Simulation summary

Ti2ScCa3O9 (space group P-3m1, trigonal)
functional: r2SCAN
remark: doubtful
density of states N(E) averaged over approximately EF ± 0.4 eV: 0.385 states/eV per atom

Al2GaP2Sb (space group Cm, monoclinic), (010) slab, 8.0 Å film
functional: PBEsol
calculated Eg (direct): 1.260 eV

V3Pd4 (space group P6/mmm), neutral V-on-Pd antisite (14-fold site), 28-atom cell, Pd-rich
functional: r2SCAN
E_form: 0.97 eV

La2AgF8 (space group C2/m), Ca substituting for La, 1 in 6
functional: r2SCAN
density of states N(E) averaged over approximately EF ± 0.4 eV: 0.201 states/eV per atom

Ca2GeO4 (calcium orthogermanate) (space group Fddd, orthorhombic)
functional: LDA
average volume per atom: 13.4 Å^3/atom
observed: Ca2GeO4 (Pnma): volume 14.46 Å³/atom (295 K, diffraction)

SnZrS3Se (space group Imm2, orthorhombic), neutral Se monovacancy, 24-atom cell, from the pure elements
functional: optB86b-vdW
remark: doubtful: it includes the strain energy of another functional's geometry
E_form: 1.59 eV

WSTe, neutral W-on-Te antisite defect in a sheet, 48-atom cell
functional: PBEsol
remark: doubtful
ionization potential (IP): 4.87 eV

PdPt2Ti2 (space group P4/mbm, tetragonal), (100) slab, 10.9 Å film
functional: r2SCAN
surface energy σ: 2.26 J m-2

NiRb2Br4Cl2 (space group I4/mmm, tetragonal), neutral Rb self-interstitial, 36-atom cell
functional: HSE06
remark: doubtful: a missing or small moment may come from starting with too little spin, or none
calculated widest gap in the density of states around EF: 0.414 eV
calculated energy of the lowest unoccupied state relative to the highest occupied state: 0.000 eV

La4SrSe5 (space group I4/mmm, tetragonal), (100) slab, 8.5 Å film
functional: vdW-DF3-opt1
density of states N(E) averaged over approximately EF ± 0.2 eV: 0.669 states/eV per atom

AlY3N (space group Cmcm, orthorhombic), neutral Y monovacancy (14-fold site), 30-atom cell, from the pure elements
functional: PBEsol
E_form: 2.95 eV

AuNbTi (space group P4/nmm, tetragonal), neutral Au-on-Ti antisite defect, 24-atom cell
functional: HSE06
density of states N(E) averaged over approximately EF ± 0.4 eV: 0.684 states/eV per atom

In4Ga3Te6Se (space group P-1), neutral Se-on-In antisite (next to 1 Se and 5 Te), 28-atom cell, from the pure elements
functional: LDA
remark: doubtful: it includes the strain energy of another functional's geometry
E_form: 0.96 eV

Au2RbAsS4 (space group I222, orthorhombic), (010) slab, 11.8 Å film
functional: vdW-DF-C09
electron affinity (EA): 3.97 eV

Zr2C (dizirconium carbide) (space group P-3m1, trigonal)
functional: r2SCAN
density of states N(E) averaged over approximately EF ± 0.4 eV: 0.737 states/eV per atom

ordered In0.25Ga0.75S (space group R3m, rhombohedral), neutral S monovacancy (site 1 of 4), 32-atom cell, from the pure elements
functional: PET-OMat-S+D3(BJ) (machine-learned potential)
E_form: 3.23 eV

In2AgAu2 (space group Pmmn, orthorhombic), (010) slab, 9.3 Å film
functional: r2SCAN
surface energy σ: 0.71 J m-2

Nb5Te4 (space group I4/m), (101) surface, 3.4 Å film
functional: SOGGA
calculated VBM–CBM gap: 0.00 eV

Ni2W, slab cut parallel to the (110) plane, about 11 Å thick ({111} on the underlying cubic axes), with Fe for the outermost Ni
functional: PBEsol+DMFT
maximum dynamically screened moment of a d shell in the paramagnetic state: 1.080 μ_B
largest instantaneous d-shell magnetic moment: 2.076 μ_B
quasiparticle mass enhancement: 2.044

Sn7In2 (space group P-31m, trigonal)
functional: PET-MAD-S 1.6 (machine-learned potential)
E_form: 0.18 eV atom⁻¹

Ga2Rh3V (space group P4/mmm, tetragonal), (110) slab, 6.0 Å film
functional: HSE12s
vacuum work function: 4.59 eV

Mo3Nb (space group Fm-3m, cubic), (110) slab, 8.9 Å film
functional: HSE12s
remark: doubtful: it includes the strain energy of another functional's geometry
surface energy σ: 3.15 J m-2

CrSeI (space group P2_1/m, monoclinic)
functional: rVV10
calculated VBM–CBM gap: 0.63 eV

ScRbCs2F6 (space group Fm-3m, cubic)
functional: r2SCAN
remark: doubtful: the cell and its end members may not have kept one structure
excess enthalpy over a mechanical mixture of Fm-3m Cs3ScF6 and Fm-3m Rb3ScF6: -40.40 meV per atom

TaFeRa2O6 (space group Fm-3m, cubic), neutral Ra monovacancy, 40-atom cell, from the pure elements
functional: PBEsol
remark: not the ground state; doubtful: the cell isn't fully relaxed
E_form: 7.48 eV

Ir3VCa2 (space group P6_3/mmc, hexagonal), Ti incorporated on the vanadium sublattice, 1 in 6
functional: PBEsol
energy of substitution: -0.72 eV

rock-salt CaO (space group Fm-3m), Pt substituting for Ca, 1 in 16
functional: HSE06
calculated widest gap in the density of states around EF: 2.641 eV
calculated energy of the lowest unoccupied state relative to the highest occupied state: 2.641 eV
net spin magnetization integrated over the cell: 2 μ_B
maximum local spin moment: 1.347 μ_B
observed: undoped CaO (NaCl type, Fm-3m): band gap 7.0 eV (approximate value)

BiPb2ScO6 (space group P2_1/c, monoclinic), (010) slab, 5.8 Å film
functional: HSE06
calculated Eg (direct): 2.968 eV

CrRh3 (space group I4/mmm), (100) surface, 3.7 Å film
functional: r2SCAN
remark: doubtful
net magnetic moment μ: 0.17 μB/atom

L12 Ni3Mn (space group Pm-3m, cubic), Ga incorporated on the Ni sublattice, 1 in 24
functional: r²SCAN+rVV10
energy of substitution: -0.67 eV

LaF2I (space group R-3m, rhombohedral), neutral I monovacancy, 32-atom cell
functional: rVV10
calculated widest gap in the density of states around EF: 2.348 eV
calculated energy of the lowest unoccupied state relative to the highest occupied state: 0.307 eV

Co2CaAs2 (space group I4/mmm, tetragonal)
functional: PBEsol
density of states N(E) averaged over approximately EF ± 0.2 eV: 0.568 states/eV per atom
spin polarisation of the electronic states near the Fermi level: 24.07 %
maximum local spin moment: 0.598 μ_B
observed: ordered moment 0.37 μB (for Co, 10 K, saturation magnetisation)